Task: estimate the PBE+D3(BJ) result for Sb2STe2 (R3m) (at 6 GPa) (remark: doubtful: the gap is so narrow that the bands may be crossed or inverted).
Answer: computed smallest direct gap 0.067 eV

Task: estimate the PBE result for MnVO4 (Cmmm).
Answer: net magnetic moment 0.59 μB per atom

Task: estimate the r2SCAN result for ordered Mg0.5Cd0.5Ag (Fm-3m).
Answer: volume 18.3 Å³ per atom
In experiments on it, the volume is 18.29 Å³/atom (diffraction).

Q: What does r2SCAN give for ordered W0.5Mo0.5O3 (P2_1) (remark: doubtful: it includes the strain energy of another functional's geometry)?
A: The formation energy is -2.19 eV per atom.

Q: What does HSE06 give for Hf3CrN4 (C2/m)?
A: The computed band gap is 0.00 eV.

Q: What does PBE give for Sr2TiSnO6 (P4/mmm) (on the lattice of Ba2TiSnO6)?
A: The mean electron effective mass is 0.39 electron masses.

Task: estimate the PET-MAD-S 1.6 (machine-learned potential) result for wurtzite ZnO (-3% biaxial strain in the (0001) plane).
Answer: volume 11.4 Å³ per atom
When unstrained ZnO (P63mc) is measured, the volume is 11.90 Å³/atom (293 K, diffraction).

Q: What does PBEsol give for Zr2SiGeO8 (Pmmm) (-1% biaxial strain in the (010) plane)?
A: The lattice constant a is 2.992 Å, the lattice constant b is 6.533 Å, the lattice constant c is 6.572 Å, the density is 5.315 g/cm³, the mean distance to the nearest neighbour is 1.912 Å and the shortest distance from Zr to its first shell of neighbours is 1.983 Å.

Task: estimate the Tersoff (force field) result for 3C-SiC.
Answer: energy relative to the P63mc structure 0.00 meV/atom

Task: estimate the GW (G₀W₀@PBE) result for InGaAlP3 (P3m1) (-2.25% uniaxial strain along [1-100]).
Answer: computed band gap 1.60 eV

Q: What does PBE give for LuIr2Si2 (I4/mmm) (on the lattice of LaIr2Si2)?
A: The computed band gap is 0.00 eV.

Task: estimate the PBEsol result for SnSi2CGe2 (P3m1) (at 15 GPa).
Answer: density of states within about 0.4 eV of the Fermi level 0.217 states/eV per atom